Compound & Space group & System & Functional & Remark & Result & measured \\
\hline
D019 V$_{3}$Sn & P6$_{3}$/mmc & ε$_{biax}$ = -1.5% in the (0001) plane & DFT (r2SCAN) & - & unit-cell parameter a 5.535 angstrom; length of lattice vector c 4.555 angstrom; ρ 7.462 g/cm³; average nearest-neighbor distance 2.575 angstrom; minimum first-shell distance around Sn 2.771 angstrom; longest Sn bond length in the first coordination shell 2.870 angstrom & unstrained V3Sn (P63/mmc): a = 5.694, c = 4.555 Å (diffraction) \\
W6Fe7 & R-3m & - & DFT-PBEsol & doubtful & unit-cell parameter a 4.693 angstrom; length of lattice vector c 25.63 angstrom; ρ 15.22 g/cm³; average nearest-neighbor distance 2.462 angstrom & a = 4.741, c = 25.81 Å (mu) \\
Co$_{2}$PtNi & P4/mmm & - & DFT-PBEsol & - & unit-cell parameter a 3.579 angstrom; length of lattice vector c 3.653 angstrom; ρ 13.19 g/cm³; average nearest-neighbor distance 2.531 angstrom; minimum first-shell distance around Pt 2.531 angstrom; longest Pt bond length in the first coordination shell 2.557 angstrom & - \\
orthorhombic germanium selenide & - & - & r2SCAN+rVV10 & - & unit-cell parameter a 11.00 angstrom; b lattice parameter 3.804 angstrom; length of lattice vector c 4.533 angstrom; ρ 5.308 g/cm³; average nearest-neighbor distance 2.557 angstrom; minimum first-shell distance around Se 2.557 angstrom & a = 10.833, b = 3.836, c = 4.395 Å (orthorhombic alpha-GeSe, single crystal, 250.7 K, Pnma setting, single-crystal XRD, on the paper's own axes), density 5.6 g/cm³ \\
ordered Mg$_{0.5}$Hg$_{0.25}$Zn$_{0.25}$S & Cm & ε$_{biax}$ = +1.5% in the (010) plane & hybrid DFT (HSE06) & - & unit-cell parameter a 13.42 angstrom; b lattice parameter 3.949 angstrom; length of lattice vector c 7.073 angstrom; ρ 3.983 g/cm³; average nearest-neighbor distance 2.427 angstrom; minimum first-shell distance around Zn 2.370 angstrom & - \\
Cu3AgCd2Si2S4Te4 & C2 & - & DFT (r2SCAN) & - & unit-cell parameter a 8.388 angstrom; b lattice parameter 11.13 angstrom; length of lattice vector c 8.261 angstrom; ρ 5.248 g/cm³; average nearest-neighbor distance 2.370 angstrom; β angle of the conventional unit cell 91.03 ° & - \\
alpha-tungsten hexachloride & - & - & HSE06+D3 & - & unit-cell parameter a 6.321 angstrom; length of lattice vector c 17.20 angstrom; ρ 3.319 g/cm³; average nearest-neighbor distance 2.280 angstrom; minimum first-shell distance around Cl 2.280 angstrom; longest Cl bond length in the first coordination shell 2.280 angstrom & a = 6.088, c = 16.68 Å (α), density 3.52 g/cm³ (rhombohedral, 298 K) \\
ErIrSi$_{3}$ & I4mm & uniaxial [001] strain of +1.6% & DFT-PBEsol & - & unit-cell parameter a 4.111 angstrom; length of lattice vector c 9.954 angstrom; ρ 8.760 g/cm³; average nearest-neighbor distance 2.474 angstrom; minimum first-shell distance around Ir 2.331 angstrom; longest Ir bond length in the first coordination shell 2.348 angstrom & - \\
TaTiNb$_{16}$ & C2/m & - & DFT (r2SCAN) & - & unit-cell parameter a 10.44 angstrom; b lattice parameter 9.901 angstrom; length of lattice vector c 6.595 angstrom; ρ 8.817 g/cm³; average nearest-neighbor distance 2.843 angstrom; β angle of the conventional unit cell 108.6 ° & - \\
BaCaZnS$_{3}$ & Cmcm & - & DFT (r2SCAN) & - & unit-cell parameter a 4.082 angstrom; b lattice parameter 13.66 angstrom; length of lattice vector c 10.62 angstrom; ρ 3.803 g/cm³; average nearest-neighbor distance 2.564 angstrom & - \\
ordered Zn$_{0.75}$Cd$_{0.25}$SnAs$_{1.5}$Sb$_{0.5}$ & P1 & - & DFT (r2SCAN) & - & unit-cell parameter a 7.389 angstrom; b lattice parameter 7.399 angstrom; length of lattice vector c 8.552 angstrom; ρ 5.556 g/cm³; average nearest-neighbor distance 2.545 angstrom & - \\
magnesium hexafluorotitanate & P$\bar{3}$1c & - & hybrid DFT (HSE06) & - & unit-cell parameter a 5.028 angstrom; length of lattice vector c 9.201 angstrom; ρ 3.069 g/cm³; average nearest-neighbor distance 1.886 angstrom; minimum first-shell distance around Mg 1.998 angstrom; longest Mg bond length in the first coordination shell 1.998 angstrom & - \\
CaMg$_{5}$AlGa & C2/c & - & DFT (r2SCAN) & - & unit-cell parameter a 9.443 angstrom; b lattice parameter 10.62 angstrom; length of lattice vector c 8.341 angstrom; ρ 2.287 g/cm³; average nearest-neighbor distance 2.846 angstrom; β angle of the conventional unit cell 116.2 ° & - \\
pyrite-type palladium diselenide & - & pressurized to 10 GPa & DFT (r2SCAN) & - & unit-cell parameter a 6.057 angstrom; ρ 7.902 g/cm³; average nearest-neighbor distance 2.431 angstrom; minimum first-shell distance around Pd 2.535 angstrom; longest Pd bond length in the first coordination shell 2.535 angstrom; relative volume variation -8.387 % & PdSe2 (distorted pyrite-type orthorhombic, Pbca) at ambient pressure: density 6.77 g/cm³ \\
InNbO4 & P2/c & - & hybrid DFT (HSE06) & - & unit-cell parameter a 4.843 angstrom; b lattice parameter 5.791 angstrom; length of lattice vector c 5.140 angstrom; ρ 6.261 g/cm³; average nearest-neighbor distance 1.946 angstrom & a = 4.843, b = 5.771, c = 5.149 Å (powder X-ray diffraction at ambient conditions, on the paper's own axes) \\
Cs2Co2Si2O7 & Pnn2 & - & PBE+U & - & unit-cell parameter a 5.564 angstrom; b lattice parameter 8.842 angstrom; length of lattice vector c 9.921 angstrom & - \\
MnFeCo$_{2}$Ni$_{4}$ & Pmm2 & ε$_{biax}$ = -3% in the (001) plane & DFT (r2SCAN) & - & unit-cell parameter a 3.405 angstrom; b lattice parameter 3.460 angstrom; length of lattice vector c 7.386 angstrom; ρ 8.844 g/cm³; average nearest-neighbor distance 2.427 angstrom; minimum first-shell distance around Mn 2.427 angstrom & - \\
ordered Si$_{0.5}$Ge$_{0.25}$Sn$_{0.25}$ & Pmm2 & ε$_{biax}$ = +4.5% in the (001) plane & DFT (r2SCAN) & - & unit-cell parameter a 4.242 angstrom; b lattice parameter 4.265 angstrom; length of lattice vector c 5.594 angstrom; ρ 4.061 g/cm³; average nearest-neighbor distance 2.503 angstrom; minimum first-shell distance around Ge 2.490 angstrom & - \\
Cs$_{2}$IrBr$_{5}$ & P4/mmm & - & DFT (r2SCAN) & - & unit-cell parameter a 7.648 angstrom; length of lattice vector c 5.184 angstrom; ρ 4.696 g/cm³; average nearest-neighbor distance 2.827 angstrom & - \\
Ta$_{3}$WB$_{3}$ & R3m & uniaxial [0001] strain of +2.25% & DFT (r2SCAN) & - & unit-cell parameter a 3.194 angstrom; length of lattice vector c 30.91 angstrom; ρ 13.85 g/cm³; average nearest-neighbor distance 2.238 angstrom; minimum first-shell distance around Ta 2.236 angstrom; longest Ta bond length in the first coordination shell 2.295 angstrom & - \\
tantala & C2/m & uniaxial [100] strain of -2.4% & DFT (r2SCAN) & - & unit-cell parameter a 8.242 angstrom; b lattice parameter 6.897 angstrom; length of lattice vector c 5.323 angstrom; ρ 6.158 g/cm³; average nearest-neighbor distance 1.870 angstrom; minimum first-shell distance around Ta 1.843 angstrom & unstrained Ta2O5 (phase not stated): density 8.2 g/cm³ (given as specific gravity) \\
LiCoN & Pmn21 & +4.5% biaxial strain in the (010) plane & DFT (r2SCAN) & - & unit-cell parameter a 2.900 angstrom; b lattice parameter 4.598 angstrom; length of lattice vector c 4.420 angstrom; ρ 4.500 g/cm³; average nearest-neighbor distance 1.895 angstrom; minimum first-shell distance around Li 2.023 angstrom & - \\
CsYHgSe$_{3}$ & Cmcm & uniaxial [010] strain of -0.75% & hybrid DFT (HSE06) & - & unit-cell parameter a 4.280 angstrom; b lattice parameter 16.15 angstrom; length of lattice vector c 11.11 angstrom; ρ 5.704 g/cm³; average nearest-neighbor distance 2.848 angstrom; minimum first-shell distance around Cs 3.663 angstrom & CsYHgSe3 (Cmcm): a = 4.223, b = 15.839, c = 10.997 Å (153 K, diffraction, on the paper's own axes); unstrained CsYHgSe3 (orthorhombic, Cmcm): density 5.954 g/cm³ (single crystal, 153 K, calculated from X-ray cell) \\
CaFe$_{2}$C$_{2}$ & I4/mmm & pressurized to 4 GPa & DFT (r2SCAN) & - & unit-cell parameter a 3.442 angstrom; length of lattice vector c 9.640 angstrom; ρ 5.111 g/cm³; average nearest-neighbor distance 2.099 angstrom; minimum first-shell distance around Ca 2.926 angstrom; longest Ca bond length in the first coordination shell 3.442 angstrom & - \\
InSbS2 & R3m & - & r2SCAN+rVV10 & - & unit-cell parameter a 3.900 angstrom; length of lattice vector c 23.32 angstrom; ρ 4.876 g/cm³; average nearest-neighbor distance 2.772 angstrom; minimum first-shell distance around Sb 2.677 angstrom; longest Sb bond length in the first coordination shell 2.862 angstrom & - \\
TiVRh & P2/c & - & DFT (r2SCAN) & - & unit-cell parameter a 6.052 angstrom; b lattice parameter 6.198 angstrom; length of lattice vector c 9.677 angstrom; ρ 7.777 g/cm³; average nearest-neighbor distance 2.540 angstrom; β angle of the conventional unit cell 108.3 ° & - \\
CaGaSn & P6$_{3}$/mmc & pressurized to 3 GPa & DFT (r2SCAN) & - & unit-cell parameter a 4.414 angstrom; length of lattice vector c 17.17 angstrom; ρ 5.240 g/cm³; average nearest-neighbor distance 2.825 angstrom; minimum first-shell distance around Ca 2.929 angstrom; longest Ca bond length in the first coordination shell 3.206 angstrom & - \\
RhN2 & Pnnm & +0.8% uniaxial strain along [010] & DFT (r2SCAN) & - & unit-cell parameter a 4.010 angstrom; b lattice parameter 4.907 angstrom; length of lattice vector c 2.821 angstrom; ρ 7.835 g/cm³; average nearest-neighbor distance 1.566 angstrom; minimum first-shell distance around N 1.304 angstrom & RhN2 (Pnnm): a = 3.982, b = 4.858, c = 2.834 Å (on the paper's own axes) \\
NaHg$_{2}$GaS$_{4}$ & I$\bar{4}$2m & ε$_{biax}$ = +1.5% in the (001) plane & hybrid DFT (HSE06) & - & unit-cell parameter a 6.174 angstrom; length of lattice vector c 10.37 angstrom; ρ 5.228 g/cm³; average nearest-neighbor distance 2.415 angstrom; minimum first-shell distance around Na 2.748 angstrom; longest Na bond length in the first coordination shell 2.748 angstrom & - \\
Mg$_{2}$BeCd$_{3}$Te$_{6}$ & P3m1 & ε$_{biax}$ = -1% in the (0001) plane & hybrid DFT (HSE06) & - & unit-cell parameter a 4.459 angstrom; length of lattice vector c 22.45 angstrom; ρ 4.986 g/cm³; average nearest-neighbor distance 2.715 angstrom; minimum first-shell distance around Mg 2.762 angstrom; longest Mg bond length in the first coordination shell 2.798 angstrom & - \\
Cu$_{2}$ZnSnS$_{3}$Se & Cc & ε$_{biax}$ = +3% in the (001) plane & DFT (r2SCAN) & - & unit-cell parameter a 11.26 angstrom; b lattice parameter 8.046 angstrom; length of lattice vector c 7.584 angstrom; ρ 4.703 g/cm³; average nearest-neighbor distance 2.347 angstrom; minimum first-shell distance around Se 2.458 angstrom & - \\
La3YSc2O6 & C2/m & +1% uniaxial strain along [001] & DFT (r2SCAN) & - & unit-cell parameter a 6.652 angstrom; b lattice parameter 11.45 angstrom; length of lattice vector c 6.711 angstrom; ρ 4.779 g/cm³; average nearest-neighbor distance 2.159 angstrom; minimum first-shell distance around Y 2.149 angstrom & - \\